Computed values

Calculations on the point defect Vac_N^0 (site 3 of 3) in trigonal MoNb5C3N3 (space group P3m1) (48-atom supercell) with r²SCAN yield an average nearest-neighbor outward relaxation at the defect site of 0.001 Å and a maximum host-atom displacement of 0.053 Å.
Calculations on the point defect Se_i^0 in monoclinic Ba3SSe2 (space group C2/c) (36-atom supercell) with r²SCAN yield a calculated maximum gap around the Fermi energy of 2.243 eV and a calculated HOMO-LUMO gap of 2.243 eV.
With HSE, we obtain for the (110) surface of Cs2KCrBr6 (space group Fm-3m) (11.8 Å film) a calculated VBM–CBM gap of 2.7 eV.
With SevenNet-0 (machine-learned potential), we obtain for hexagonal Ir6CrMn (space group P-6m2) an atomic volume of 14 Å³/atom.
With HISS, we obtain for a (110) slab of Cr2Mg2O7 (~15 Å thick, indexed on the ordered crystal's axes) a maximum local spin moment of 1.587 μB.
Calculations on monoclinic ZnAgNiLa2 (space group P2_1/m) with PET-OMat-S (machine-learned potential) yield a modulus of rigidity (Hill average) of 13.80 GPa, a Young's modulus (Voigt–Reuss–Hill average) of 37.56 GPa and a Poisson's ratio (Voigt–Reuss–Hill average) of 0.361.
With DFT-LDA, we obtain for H substituting for O (next to 1 Sn and 2 Ti) in Sn2TiO4 (space group P42/mbc) (1 in 16) (remark: doubtful: the moment doesn't fit the electron count, so bands are partly filled on this k-mesh) a calculated maximum gap around the Fermi energy of 0.841 eV and a calculated HOMO-LUMO gap of 0.000 eV. When Sn2TiO4 (P42/mbc) is measured, the optical gap is 1.5 eV (roughly, the onset of the photovoltage, at an unstated temperature, by surface photovoltage spectroscopy, on a powder).
With GGA-PBEsol, we obtain for the point defect Vac_Ti^0 in hexagonal Al3FeTi2 (space group P6_3/mmc) (vs. pure elements, 36 atoms/cell) a ΔEf of 2.6 eV.